First-principles data

Task: estimate the SG4 result for Pt2PdSb2 [R-3m] (uniaxial strain ε = -2% along [11-20]).
Answer: volume 19.3 Å³ per atom

Task: estimate the HSE06 hybrid DFT result for GaAl2Zn3Au3Hf3 [P-1].
Answer: volume 17.2 Å³ per atom

Task: estimate the r2SCAN meta-GGA result for HfZn [P4/nmm].
Answer: volume 18.0 Å³ per atom

Task: estimate the DFT (PBEsol) result for hexagonal zinc sulfide.
Answer: volume 19.3 Å³ per atom
Measurements on it find a volume of 19.81 Å³/atom (diffraction).

Q: What does DFT (PBEsol) give for CuSrO2 [Cmcm] (uniaxial strain ε = -1.2% along [001])?
A: The volume is 14.0 Å³ per atom.

Q: What does DFT (PBEsol) give for Al4La2Si4ON [P4/mmm]?
A: The volume is 17.4 Å³ per atom.

Q: What does MEAM (force field) give for platinum [R-3m]?
A: The volume is 15.0 Å³ per atom.
In the lab, Pt (Fm-3m) shows a volume of 15.08 Å³/atom (diffraction).

Task: estimate the r2SCAN meta-GGA result for Ga2La [P6/mmm] (uniaxial strain ε = +2% along [1-100]).
Answer: volume 24.2 Å³ per atom
Experiment gives unstrained Ga2La (P6/mmm) a volume of 23.79 Å³/atom (diffraction).

Q: What does rVV10 give for C10H12Br2CuN4O2 [P-1] (at 1 GPa)?
A: The volume is 10.0 Å³ per atom.
Experimentally, C10H12Br2CuN4O2 (P-1) at ambient pressure has a volume of 10.84 Å³/atom (123 K, diffraction).

Q: What does DFT (PBEsol) give for ordered Pb2CdSe2.5Te0.5 [P-3m1]?
A: The volume is 27.0 Å³ per atom.

Task: estimate the rev-vdW-DF2 result for BiInKH [P3m1].
Answer: volume 29.0 Å³ per atom

Q: What does revTPSS give for Ni5Cr3 [Cmmm] (remark: doubtful)?
A: The volume is 10.9 Å³ per atom.

Q: What does DFT (PBEsol) give for WTa2Hf3N6 [P3m1] (uniaxial strain ε = -1.5% along [11-20])?
A: The volume is 10.7 Å³ per atom.

Q: What does DFT (PBEsol) give for L10 PtCo?
A: The volume is 12.9 Å³ per atom.
In experiments on it, the volume is 13.34 Å³/atom (diffraction).

Q: What does rVV10 give for hexachlorobenzene (C6Cl6)?
A: The volume is 17.9 Å³ per atom.

Q: What does DFT (PBEsol) give for LiRbSiF6 [P312]?
A: The volume is 14.7 Å³ per atom.